First-principles data

Sc₂K₂P₂O [No. 139] | r²SCAN | volume 21.9 Å³ per atom
YbSnTeO6 [P312] | r²SCAN | volume 13.4 Å³ per atom
PdZr₆Sb₂ [No. 189] | r²SCAN | volume 22.0 Å³ per atom
epsilon-SnCu₃ [No. 63] | r²SCAN | volume 14.0 Å³ per atom [lab value: volume = 14.29 Å³/atom (293 K, diffraction)]
Fe₂CdI₂Br₆ [No. 147] | r²SCAN+U+rVV10 | volume 35.2 Å³ per atom
BiAg₂YS₄ [No. 10] | r²SCAN | volume 21.9 Å³ per atom
CsRbCaBr4 [I4mm] | r²SCAN+rVV10 | volume 39.2 Å³ per atom
V6O7F5 [P1] | r²SCAN+U | volume 10.7 Å³ per atom
Ga₂TaTi₃C₂ [No. 156] | r²SCAN | volume 13.7 Å³ per atom
AlGa₂Cu₂Sr [No. 63] | r²SCAN | volume 17.9 Å³ per atom
Rh₂NbTa₅ [No. 115] | r²SCAN | volume 17.0 Å³ per atom
GaZn₂Cu₈ [No. 71] | r²SCAN | volume 12.7 Å³ per atom
Na₂Si₃O₇ [No. 15] | r²SCAN | volume 10.1 Å³ per atom
Au₄Si [No. 121] | r²SCAN | volume 18.0 Å³ per atom
Au₂SeBr₆ [No. 15] | r²SCAN+rVV10 | volume 29.8 Å³ per atom
InAgPtBa₆ [No. 149] | r²SCAN | volume 50.5 Å³ per atom
Nb [No. 2] | r²SCAN | volume 18.6 Å³ per atom [lab value: Nb (Im-3m): volume = 18.07 Å³/atom (diffraction)]
C8H20Cl3NPd [Immm] | r²SCAN+rVV10 | volume 10.2 Å³ per atom
SrMoON2 [P1] | r²SCAN | volume 13.1 Å³ per atom
PaPr₂Cs₂Se₆ [No. 12] | r²SCAN+rVV10 | volume 37.0 Å³ per atom
Na2In2S3 [C2/m] | r²SCAN | volume 24.7 Å³ per atom
C₆H₁₇Ag₂N₃O₅S₂ [No. 4] | r²SCAN+rVV10 | volume 9.5 Å³ per atom [lab value: volume = 9.75 Å³/atom (173 K, diffraction)]
Sc₄Y₂Te₉ [No. 165] | r²SCAN+rVV10 | volume 31.8 Å³ per atom
Bi7Fe3Ti3O21 [Cm] | r²SCAN+U | volume 13.1 Å³ per atom
Sn₂AsSe [No. 141] | r²SCAN+rVV10 | volume 25.0 Å³ per atom
Ra₃Si₆O₉N₄ [No. 143] | r²SCAN | volume 14.7 Å³ per atom
PuInNa₂Br₈ [No. 10] | r²SCAN+rVV10 | volume 31.1 Å³ per atom
Y₃Ge₃Si₂ [No. 189] | r²SCAN | volume 20.9 Å³ per atom
RuTa [No. 51] | r²SCAN | volume 15.7 Å³ per atom [lab value: RuTa (P4/mmm): volume = 15.96 Å³/atom (diffraction)]
CaCo4As2 [P42/mnm] | r²SCAN | volume 14.3 Å³ per atom
C₁₈H₁₄FNO₂ [No. 2] | r²SCAN+rVV10 | volume 9.3 Å³ per atom
InFe₂Br₈ [No. 8] | r²SCAN+U+rVV10 | volume 30.9 Å³ per atom